Within DFT (PBEsol), tetragonal Al2YLaO6 (P4/mmm, tetragonal) (at 20 GPa) is found to have a calculated band gap of 3.18 eV.
Within PBE+D3(BJ), tetragonal InCuGeSe4 (I-4, tetragonal) (+2% biaxial strain in the (001) plane) is found to have a calculated band gap of 0.59 eV. Experimentally, unstrained InCuGeSe4 (tetragonal) has a band gap of 1.3 eV.
Within MS2, cubic indium germanate is found to have a calculated band gap of 1.33 eV. In the lab, In2Ge2O7 (C2/m) shows a band gap of 4.43 eV.
A two-dimensional crystal of Pb5CdO6 (+1% uniaxial strain in its plane, at right angles to a shortest lattice vector, other dimensions held) was studied in HSE06@PBE, where its calculated band gap equals 3.25 eV.
Within HSE06 hybrid DFT, rhombohedral AlGaO3 (R3c, rhombohedral) (-0.5% uniaxial strain along [1-100]) is found to have a calculated band gap of 5.80 eV. When AlGaO3 (alloy, R-3c) is measured, the band gap is 6.45 eV (film, XPS energy-loss onset).
Within GW (G0W0@PBE), trigonal Zn3SSe2 (P3m1, trigonal) (+1% uniaxial strain along [1-100], other dimensions held) is found to have a calculated band gap of 2.32 eV.
MgZn2Te3 (P3m1) (+1.6% biaxial strain in the (11-20) plane) was studied in HSE06@PBE, where its calculated band gap equals 1.94 eV.
orthorhombic Zr2CaSrO6 (Imm2, orthorhombic) was studied in DFT (PBEsol), where its calculated band gap equals 3.72 eV.
SnSi4Ge5 (I-4) (-0.8% uniaxial strain along [001]) was studied in DFT (PBEsol), where its calculated band gap equals 0.40 eV.
Within DFT (PBE), trigonal magnesium tin nitride (P3m1, trigonal) (at 20 GPa) is found to have a calculated band gap of 0.20 eV. As measured, MgSnN2 (alloy, Fm-3m) at ambient pressure has a band gap of 2.3 eV.
tetragonal Hf2PbBaO6 (I-42m, tetragonal) was studied in DFT (PBEsol), where its calculated band gap equals 3.27 eV.
Within rev-vdW-DF2, trigonal Mo4SeTe7 (P3m1, trigonal) is found to have a calculated band gap of 0.46 eV.
Ge3Si3N8 (P31c) (+1% biaxial strain in the (0001) plane) was studied in PBE0@PBE, where its calculated band gap equals 5.62 eV.
hexagonal Pt5Pd (P-6m2, hexagonal) was studied in LAK, where its calculated band gap equals 0.00 eV.
Na2HCl (R-3m) was studied in GW (G0W0@PBE), where its calculated band gap equals 6.52 eV.
Sr3Ru2O7 (I4/mmm) (+2% uniaxial strain along [100]) was studied in DFT (PBE), where its calculated band gap equals 0.00 eV.
AlVSe4 (I-4) (+2.4% biaxial strain in the (001) plane, other dimensions held) was studied in DFT (PBE), where its calculated band gap equals 0.31 eV.
YLuSi2O7 (C2) was studied in HSE03, where its calculated band gap equals 6.31 eV.
Within HSE06@PBE, trigonal Zn5Mg3O8 (P3m1, trigonal) is found to have a calculated band gap of 3.14 eV.
Ga3As2Sb (I-4m2) (on the lattice of Al3As2Sb) was studied in DFT (PBEsol), where its calculated band gap equals 0.00 eV.
Within DFT (PBE), tetragonal TiRuSr2O6 (P4/mmm, tetragonal) (-0.8% biaxial strain in the (001) plane) is found to have a calculated band gap of 0.00 eV.
monoclinic NbTaLi2O6 (C2/c, monoclinic) was studied in DFT-LDA, where its calculated band gap equals 3.72 eV.
LiBiTa2N4 (I-4m2) was studied in DFT (PBEsol), where its calculated band gap equals 0.00 eV.
tetragonal TaLi2PO6 (P4/m, tetragonal) (at 2 GPa) was studied in DFT (PBE), where its calculated band gap equals 1.88 eV.
Within RPBE, layered MnLi2O3 (C2/m, monoclinic) (+1.5% uniaxial strain along [100]) (remark: not the ground state) is found to have a calculated band gap of 1.60 eV. When unstrained MnLi2O3 (C2/m) is measured, the optical gap is 2.03 eV (roughly, at an unstated temperature, from the optical absorption edge).
Within DFT (PBEsol), tetragonal Hg2TeS (P4/mmm, tetragonal) (at 1 GPa) is found to have a calculated band gap of 0.00 eV.
Within PBE0@PBE, elpasolite Rb2NaAlF6 (Fm-3m) is found to have a calculated band gap of 10.28 eV.
A sheet of GaS (-1.5% biaxial strain in its plane) was studied in rev-vdW-DF2, where its calculated band gap equals 2.63 eV.
trigonal AlGaIn2N4 (P3m1, trigonal) was studied in HSE06@PBE, where its calculated band gap equals 1.51 eV.
Within DFT (PBE), trigonal Al3AgNi (P3m1, trigonal) (+3.6% biaxial strain in the (0001) plane) is found to have a calculated band gap of 0.00 eV.
Within r2SCAN meta-GGA, WMoSe2Te2 (P3m1) (remark: doubtful: the gap is so narrow that the bands may be crossed or inverted) is found to have a calculated band gap of 0.03 eV.
Within DFT (PBE), Ta3VO10 (Amm2) (+3% shear strain between [001] and [100]) is found to have a calculated band gap of 1.95 eV.